Compound & Symmetry & Method & Average volume per atom [A^3/atom] & experiment \\
\hline
NTiZr₃ & C2/m & r²SCAN & 18 & - \\
cubic BaNbO₃ & - & GGA-PBEsol & 14 & volume 13.18 Å³/atom (diffraction) \\
Ti₂C (dititanium carbide) & Fd3̄m & r²SCAN & 13 & - \\
SeO2 & P42/mbc & r2SCAN+rVV10 & 14 & volume 14.75 Å³/atom (286 K, diffraction) \\